Simulation summary

DD-RSH-CAM predicts that monoclinic Na4FeO3 (#9) has a calculated largest Eg near the Fermi energy of 2.164 eV, a calculated HOMO-LUMO gap of 2.164 eV and a largest local spin magnetic moment μ_spin of 3.816 Bohr magnetons.
hybrid DFT (HSE06) predicts that an I atom occupying an At lattice site (4-fold site) in orthorhombic CsCaAt3 (#63) (dopant: I, 16.7%) has a calculated largest Eg near the Fermi energy of 3.773 eV and a calculated HOMO-LUMO gap of 3.773 eV.
HISS gives rhombohedral Ga3AlN3P (#160) a calculated largest Eg near the Fermi energy of 1.440 eV and a calculated HOMO-LUMO gap of 1.440 eV.
TASK predicts that a Sn atom occupying a Si lattice site in chalcopyrite zinc silicon diphosphide (#122) (dopant: Sn, 25%) has a calculated largest Eg near the Fermi energy of 2.048 eV and a calculated HOMO-LUMO gap of 2.048 eV. Experiment gives undoped ZnSiP2 (I-42d) a band gap of 2.13 eV (77 K, pseudodirect, possibly indirect or defect-related; E perpendicular to c, absorption).
hybrid DFT (HSE06) gives monoclinic ordered Mg0.25Cd0.5Hg0.25Te (#6) a calculated largest Eg near the Fermi energy of 1.283 eV and a calculated HOMO-LUMO gap of 1.283 eV.
hybrid DFT (HSE06) gives monoclinic Li3RuO4 (#13) a calculated largest Eg near the Fermi energy of 2.757 eV, a calculated HOMO-LUMO gap of 2.757 eV and a largest local spin magnetic moment μ_spin of 1.707 Bohr magnetons.
hybrid DFT (HSE06) predicts that a Bi atom occupying a Mn lattice site in monoclinic Mg5MnS6 (#12) (1 in every 4 substituted) has a calculated largest Eg near the Fermi energy of 2.543 eV, a calculated HOMO-LUMO gap of 0.328 eV and a largest local spin magnetic moment μ_spin of 4.512 Bohr magnetons.
PBE0-1/3 predicts that a C atom occupying a N lattice site (next to 3 Al and 1 In) in tetragonal ordered In0.2Al0.8N (#82) (1 in every 20 substituted) (remark: doubtful: the cell isn't fully relaxed) has a calculated largest Eg near the Fermi energy of 2.931 eV, a calculated HOMO-LUMO gap of 2.931 eV, a total magnetization of the cell of 1 Bohr magnetons and a largest local spin magnetic moment μ_spin of 0.431 Bohr magnetons. In experiments on In0.2Al0.8N (alloy, P63mc), the band gap is 4.44 eV (film, in the basal plane, 300 K, spectroscopic ellipsometry).